DFT results

When a Mg atom occupying a Fe lattice site (MgFe) in AlFeLa$_{2}$O$_{6}$ (space group R$\bar{3}$) (substitution level 1/4) is calculated with PBEsol, the cell length a is 5.390 angstrom, the lattice parameter c is 13.05 angstrom, the average distance from the dopant site to its 6 nearest neighbors is 2.009 angstrom and the relative change in volume per atom is 1.341 %.
When the (001) surface of FeCo4 (space group C2/m) (15.8 Å film) is calculated with PBEsol, the average nearest-neighbor distance is 2.400 angstrom, the z$_{max}$ − z$_{min}$ of the slab's atomic positions is 14.48 angstrom and the shortest interatomic distance d$_{min}$ is 2.356 angstrom.
We ran PBE on Hf$_{3}$P$_{2}$Se$_{3}$ (space group P$\bar{6}$2m) and found that its mean atomic volume is 20.9 Å^3/atom.
When Se substituting for As in Mg2AsH (space group P4/mmm) (1 in 8) is calculated with PET-OMat-S (machine-learned potential), the substitution energy E$_{sub}$ is -0.49 eV.
When the (100) BiThSe surface (space group P4/nmm) (slab thickness = 10.8 Å) is calculated with PBEsol, the specific surface energy is 0.63 J m-2.
We ran r2SCAN on a neutral W vacancy (VW) in Mo$_{2}$WSi$_{6}$ (space group C222) (simulation box of 36 atoms) and found that its average outward breathing displacement of the defect's nearest neighbours is -0.075 angstrom and its largest host-atom relaxation distance is 0.123 angstrom.
When rock-salt SrSe (space group Fm-3m) is calculated with PBEsol, the mean atomic volume is 29.9 Å^3/atom. Measurements on it find a volume of 30.23 Å³/atom (diffraction).
We ran PET-OMat-S (machine-learned potential) on ordered InP$_{0.6}$As$_{0.4}$ (space group R3m) and found that its lowest q = 0 optical phonon frequency ν$_{opt}$ (minus sign if imaginary) is 33.95 cm^-1.
We ran AM05 on the (11-20) surface of WC-type NbN (space group P-6m2) (8.8 Å film) and found that its average DOS within approximately ±0.2 eV of the Fermi level is 0.541 states/eV per atom.
We ran r2SCAN on an ultrathin sheet of ordered W$_{0.5}$Mo$_{0.5}$O$_{3}$ (space group Pm) (2-layer-thick film) (remark: doubtful) and found that its ionization energy is 8.08 eV.
When the (11$\bar{2}$0) AlBN$_{2}$ surface (space group R3m) (slab thickness = 8.5 Å) is calculated with PBEsol, the ionization energy is 5.06 eV.
We ran PBEsol on the (100) surface of Ag2GeS3 (space group Cmc21) (5.8 Å film) and found that its specific surface energy is 0.21 J m-2.